Cu₂BeSiSe₄ [I4̄, No. 82] by DFT (r2SCAN) → cell volume per atom 20 Å³/atom
K₄ScCr₂F₁₂ [Imma, No. 74] by r²SCAN+U → cell volume per atom 15 Å³/atom
Bi₂CuO₂Br₃ [Cmcm, No. 63] by vdW-DF3-opt2 → cell volume per atom 22 Å³/atom
YNiO₃ [P2₁/c, No. 14] by r²SCAN+U → cell volume per atom 11 Å³/atom
Hf₂Ga [I4/mcm, No. 140] by DFT (PBE) → cell volume per atom 20 Å³/atom [expt.: volume = 19.74 Å³/atom (diffraction)]
CsRbSe [P4₁, No. 76] by r²SCAN+rVV10 → cell volume per atom 44 Å³/atom
SnTe₂S₆ [P3̄, No. 147] by r²SCAN+rVV10 → cell volume per atom 25 Å³/atom
Rb₂LiFeF₆ [P4/mmm, No. 123] by hybrid DFT (HSE06) → cell volume per atom 15 Å³/atom [expt.: Rb2LiFeF6 (R-3m): volume = 14.37 Å³/atom (diffraction)]
melilite-type Ba₂CoSi₂O₇ by DFT (r2SCAN) → cell volume per atom 15 Å³/atom [expt.: volume = 14.85 Å³/atom (293 K, diffraction)]
Y₂Co₉Ni₈ [R3̄m, No. 166] by DFT (r2SCAN) → cell volume per atom 12 Å³/atom
BaNi(CO3)2 [R-3] by DFT (r2SCAN) → cell volume per atom 12 Å³/atom
SiBCP [R3m, No. 160] by DFT (PBE) → cell volume per atom 11 Å³/atom
K₂Li₂GeS₄ [P2/c, No. 13] by hybrid DFT (HSE06) → cell volume per atom 23 Å³/atom
CaMnTc₂O₆ [Pc, No. 7] by hybrid DFT (HSE06) → cell volume per atom 11 Å³/atom
NiRh₃Pt [Cm, No. 8] by DFT (PBE) → cell volume per atom 14 Å³/atom
Cs₂Bi₄OF₁₂ [F4̄3m, No. 216] by r²SCAN+rVV10 → cell volume per atom 20 Å³/atom
NaCl-type KBr by DFT (PBE) → cell volume per atom 38 Å³/atom [expt.: volume = 35.69 Å³/atom (diffraction)]
Mg₂BeF₆ [P2₁, No. 4] by DFT (PBE) → cell volume per atom 11 Å³/atom
LaPtAu [Imm2, No. 44] by r²SCAN+rVV10 → cell volume per atom 23 Å³/atom
Sr₃Fe₄O₈Cl₂ [R3̄, No. 148] by DFT (PBE) → cell volume per atom 18 Å³/atom
KPF₆ [P4/nmm, No. 129] by r²SCAN+rVV10 → cell volume per atom 14 Å³/atom [expt.: KPF6 (Pa-3): volume = 14.32 Å³/atom (diffraction)]
LiMnP [P4₂/mmc, No. 131] by HSE06+D3 → cell volume per atom 16 Å³/atom
TiSnS3 [P21/m] by r²SCAN+rVV10 → cell volume per atom 23 Å³/atom
Na₆Si₂O₇ [P1, No. 1] by DFT (r2SCAN) → cell volume per atom 13 Å³/atom
Ca₆Pt₃Sn [P6₃mc, No. 186] by DFT (PBE) → cell volume per atom 26 Å³/atom
SrAuAl₂Ge [I4mm, No. 107] by DFT (r2SCAN) → cell volume per atom 21 Å³/atom
FeIrF₆ [R3̄, No. 148] by r²SCAN+U → cell volume per atom 12 Å³/atom
K2CoO2 [Ibam] by r²SCAN+rVV10 → cell volume per atom 16 Å³/atom
Cs4PbSnBi4 [I222] by hybrid DFT (HSE06) → cell volume per atom 51 Å³/atom
matlockite-type PbIF by r²SCAN+rVV10 → cell volume per atom 26 Å³/atom [expt.: volume = 26.33 Å³/atom (293 K, diffraction)]
In₂WO₄ [Fd3̄m, No. 227] by DFT (PBE) → cell volume per atom 19 Å³/atom
Hf₃TaO₇N [P1, No. 1] by DFT (r2SCAN) → cell volume per atom 11 Å³/atom